First-principles data

Within LDA, Cu2CdSiO4 (space group C2/m) is found to have a cell volume per atom of 11.3 Å³ per atom.
Na4CuI5 (space group Immm) was studied in GW (G0W0 from r2SCAN), where its computed min. direct gap equals 3.241 eV.
Within r²SCAN, MnPt5 (space group Cmmm) (+1% biaxial strain in the (010) plane) is found to have a mean density of states in a window of roughly ±0.2 eV centred on EF of 0.798 states/eV per atom, a spin polarisation of the electronic states near the Fermi level of 20.71 %, a largest on-site spin moment of 4.173 μ_B, a strain energy of 2.729 meV per atom and an average in-plane normal stress (+ tensile, − compressive) of 2.736 GPa.
Within HSE, Ga4NP3 (space group R3m) is found to have a formation energy of -0.32 eV/atom.
SnSi6C7 (space group R3m) was studied in GGA-PBEsol, where its softest optical mode frequency at q = 0 (negative if unstable) equals 82.28 cm⁻¹, its average ε∞ equals 7.558, its average lattice thermal conductivity at 300 K equals 150.1 W/(m K), its phonon thermal conductivity κph in the plane normal to c at 300 K equals 197.7 W/(m K), its c-axis component of the lattice thermal conductivity tensor at 300 K equals 54.78 W/(m K) and its mean κ_lat of the monoisotopic crystal at T = 300 K equals 185.0 W/(m K).
Within SCAN, TaAlB (space group Cmcm) is found to have a mean density of states in a window of roughly ±0.4 eV centred on EF of 0.332 states/eV per atom.
Within LDA, InGaS2 (space group I4/mcm) is found to have a computed bandgap of 0.00 eV.
Within r²SCAN, HfMo4 (space group R-3m) is found to have a cell volume per atom of 16.5 Å³ per atom.
Within GGA-PBEsol, RbTlAu2I4 (space group I222) is found to have an elastic Debye temperature θD of 68.11 K.
Within GGA-PBEsol, ScGaAl2N4 (space group P-42m) (-3% uniaxial strain along [001]) is found to have a strain energy of 3.835 meV per atom and a uniaxial tensile stress (negative in compression) of -3.211 GPa.
Ca2ScAgO4 (space group P4/mmm) was studied in MACE-MPA-0+D3(BJ) (machine-learned potential), where its formation energy equals -2.55 eV/atom.
Within HSE, NaInSeTe (space group R3m) is found to have a computed min. direct gap of 1.270 eV.
Experimentally, unstrained MgTe (F-43m) has a band gap of 3.5 eV (quoted in the Experimental column of Table 1). magnesium telluride (MgTe) (space group R-3m) (-1% uniaxial strain along [11-20]) was studied in CAM-B3LYP, where its computed min. direct gap equals 5.590 eV.
Within r²SCAN, CsRb2Bi (space group Fm-3m) is found to have a computed min. direct gap of 0.894 eV.
Within PET-OMat-S+D3(BJ) (machine-learned potential), luzonite-type InGa3P4 (space group P-43m) is found to have a cell volume per atom of 21.5 Å³ per atom.
Ru2Al2Ge (space group P-3m1) was studied in MACE-MPA-0 (machine-learned potential), where its cell volume per atom equals 15.8 Å³ per atom.
K2YScTe4 (space group P2/m) was studied in GGA-PBEsol, where its bulk modulus B0 equals 31 GPa.
Within PET-MAD-S 1.6 (machine-learned potential), ZrTaAl4 (space group F-43m) is found to have a formation energy of -0.44 eV/atom.
Within OFR2, Ni5Al3 (space group Cmmm) (+1% biaxial strain in the (010) plane) is found to have a mean density of states in a window of roughly ±0.2 eV centred on EF of 0.475 states/eV per atom, a strain energy of 1.522 meV per atom and an average in-plane normal stress (+ tensile, − compressive) of 2.476 GPa.
CsK2Co3Se6 (space group C2/m) was studied in HLE17 (remark: doubtful), where its average electron effective mass equals 0.48 m0.
Within r²SCAN, HfNb2O4 (space group I41/amd) (on the lattice of HfV2O4) is found to have a mean density of states in a window of roughly ±0.4 eV centred on EF of 0.264 states/eV per atom.
WMoNiAl (space group F-43m) was studied in GGA-PBEsol (remark: without LO-TO splitting), where its highest phonon wavenumber at q = 0 (without LO–TO splitting) equals 314 cm⁻¹.
Mg2CdSe3 (space group Cc) was studied in SevenNet-0 (machine-learned potential), where its formation energy equals -1.05 eV/atom.
Within rVV10, 2H β-gallium selenide (-0.75% uniaxial strain along [1-100]) is found to have a strain energy of 0.357 meV per atom and a uniaxial tensile stress (negative in compression) of -0.593 GPa.
YGa3 (space group Pm-3m) was studied in optB88-vdW, where its mean density of states in a window of roughly ±0.2 eV centred on EF equals 0.422 states/eV per atom and its average electron speed at the Fermi level equals 7.304 10⁵ m/s.
ZrPt2Zn (space group Fm-3m) was studied in rSCAN, where its computed bandgap equals 0.00 eV.
Within r²SCAN, NaLi2VS2Se2 (space group Cmm2) is found to have a cell volume per atom of 31.6 Å³ per atom.
K2LuGaO4 (space group P2/m) (on the lattice of K2LuInO4) was studied in HSE, where its computed bandgap equals 3.65 eV.
Within HSE, MgIrCu2 (space group P4/mmm) (remark: doubtful: it includes the strain energy of another functional's geometry) is found to have a formation energy of -0.12 eV/atom.
Within MS-B86bl, MgTaCo2 (space group P4/mmm) (+0.8% biaxial strain in the (001) plane) is found to have a mean density of states in a window of roughly ±0.2 eV centred on EF of 0.522 states/eV per atom, an average electron speed at the Fermi level of 3.721 10⁵ m/s, a spin polarisation of the electronic states near the Fermi level of 34.93 % and a largest on-site spin moment of 0.949 μ_B.
Within OFR2, Sn3C (space group P63mc) is found to have a mean density of states in a window of roughly ±0.2 eV centred on EF of 0.475 states/eV per atom.
Within r²SCAN, SrCuSi (space group P4/nmm) is found to have a ρph(300 K) in the ab plane of 18.10 uOhm cm, a phonon-limited resistivity along the c axis at 300 K of 187.0 uOhm cm, a total EPC strength λ of 0.363 and an electron mean free path λ (300 K) of 7.180 nm.